DFT results

| formula | symmetry | system | experimental value | method | remark | result |
|---|---|---|---|---|---|---|
| 2H-ScCuO$_{2}$ | - | - | ScCuO2 (phase not stated): optical gap 3.3 eV | HSE06 | - | calculated widest gap near the Fermi level 3.663 eV; calculated gap between filled and empty levels 3.663 eV |
| orthorhombic BaZnOS | Pca2$_{1}$ | neutral sulfur vacancy, 32 atoms per supercell | undoped BaZnOS (Cmcm): band gap 3.9 eV (powder, diffuse reflectance) | HSE06 | - | calculated widest gap near the Fermi level 2.200 eV; calculated gap between filled and empty levels 2.200 eV |
| rhombohedral Al2FeBiO6 | R3 | neutral O vacancy (V_O) (4-fold site), 40-atom host supercell | - | r2SCAN | not the ground state | calculated widest gap near the Fermi level 1.147 eV; calculated gap between filled and empty levels 0.000 eV |
| orthorhombic LiBC$_{2}$O$_{4}$F$_{2}$ | Cmcm | - | - | PBEsol | - | calculated widest gap near the Fermi level 3.765 eV; calculated gap between filled and empty levels 3.765 eV |
| monoclinic Li$_{2}$CoGeS$_{4}$ | Pc | tellurium at the sulfur position (site 1 of 4), substitution level 1/16 | - | optPBE-vdW | - | calculated widest gap near the Fermi level 0.554 eV; calculated gap between filled and empty levels 0.554 eV |
| orthorhombic Ge$_{5}$Si$_{2}$ | Imma | - | - | mTASK | - | calculated widest gap near the Fermi level 1.161 eV; calculated gap between filled and empty levels 1.161 eV |
| RbNa2Au3Bi2 | R-3m | Ba substituting for Rb, 1 in 4 | - | HSE06 | - | calculated widest gap near the Fermi level 0.251 eV; calculated gap between filled and empty levels 0.000 eV |
| monoclinic Mg$_{2}$CdZnTe$_{4}$ | Cm | neutral cadmium-on-zinc antisite defect, 32 atoms per supercell | - | LAK | - | calculated widest gap near the Fermi level 2.089 eV; calculated gap between filled and empty levels 2.089 eV |
| orthorhombic La$_{3}$CuO$_{6}$ | Cmc2$_{1}$ | neutral oxygen vacancy (site 4 of 4), 40 atoms per supercell | - | HSE06 | doubtful | calculated widest gap near the Fermi level 1.977 eV |
| RbCu2Br3 | Cmcm | - | - | PBEsol | - | calculated widest gap near the Fermi level 1.690 eV; calculated gap between filled and empty levels 1.690 eV |
| gamma-CuI | F-43m | selenium at the iodine position, substitution level 1/16 | undoped CuI (F-43m): band gap 3.0 eV | PBEsol | - | calculated widest gap near the Fermi level 1.189 eV; calculated gap between filled and empty levels 0.000 eV |
| stannite-type Cu$_{2}$ZnSnS$_{4}$ | - | tantalum at the copper position, substitution level 1/8 | - | HSE06 | - | calculated widest gap near the Fermi level 0.434 eV; calculated gap between filled and empty levels 0.000 eV |
| zinc-blende AlP | F-43m | bromine at the phosphorus position, dopant: Br, 12.5% | undoped AlP (cubic, F-43m): band gap 2.42 eV | LDA | - | calculated widest gap near the Fermi level 0.603 eV; calculated gap between filled and empty levels 0.603 eV |
| monoclinic Ru$_{2}$As$_{3}$P | Pm | bismuth at the phosphorus position, substitution level 1/4 | - | HSE06 | - | calculated widest gap near the Fermi level 0.829 eV; calculated gap between filled and empty levels 0.829 eV |
| monoclinic Mn$_{4}$SnO$_{8}$ | C2/m | neutral manganese vacancy (4-fold site), 26 atoms per supercell | - | HSE06 | not the ground state | calculated widest gap near the Fermi level 0.771 eV; calculated gap between filled and empty levels 0.347 eV; net spin moment of the cell 25 μB; largest spin moment on one atom 4.104 μB |
| orthorhombic Ge$_{2}$Si$_{3}$ | Imma | - | - | LDA | - | calculated widest gap near the Fermi level 0.304 eV; calculated gap between filled and empty levels 0.304 eV |
| KZnB3O6 | P-1 | neutral Zn interstitial, 44-atom cell | - | HSE06 | - | calculated widest gap near the Fermi level 3.562 eV; calculated gap between filled and empty levels 3.562 eV |
| rhombohedral BiInF$_{6}$ | R-3 | neutral bismuth-on-indium antisite defect, 32 atoms per supercell | - | DD-PBE0 | - | calculated widest gap near the Fermi level 7.199 eV; calculated gap between filled and empty levels 7.199 eV |
| monoclinic Cd$_{2}$ZnWO$_{6}$ | P2$_{1}$/c | indium at the zinc position, substitution level 1/4 | - | SG4 | - | calculated widest gap near the Fermi level 2.275 eV; calculated gap between filled and empty levels 0.000 eV |
| tetragonal MgHg$_{3}$Se$_{4}$ | I-42m | indium at the mercury position (site 1 of 2), substitution level 1/12 | - | HSE06 | - | calculated widest gap near the Fermi level 0.673 eV; calculated gap between filled and empty levels 0.000 eV |
| tetragonal Tl$_{2}$MnSnTe$_{4}$ | I-42m | neutral tellurium-on-tin antisite defect, 32 atoms per supercell | - | B3LYP | not the ground state | calculated widest gap near the Fermi level 1.119 eV; calculated gap between filled and empty levels 1.119 eV; net spin moment of the cell 20 μB; largest spin moment on one atom 4.428 μB |
| SrWO4 | C2/c | Re substituting for W, 1 in 4 | - | r2SCAN+rVV10 | - | calculated widest gap near the Fermi level 3.149 eV; calculated gap between filled and empty levels 0.829 eV |
| Rb1 S1 Se2 Sn1 | P-1, no. 2 | - | - | HSE06 | - | calculated widest gap near the Fermi level 2.113 eV; calculated gap between filled and empty levels 2.113 eV |
| orthorhombic Zn$_{6}$S$_{5}$Se | C222 | gallium at the zinc position (next to 4 S), substitution level 1/12 | - | HSE06 | - | calculated widest gap near the Fermi level 2.450 eV; calculated gap between filled and empty levels 0.000 eV |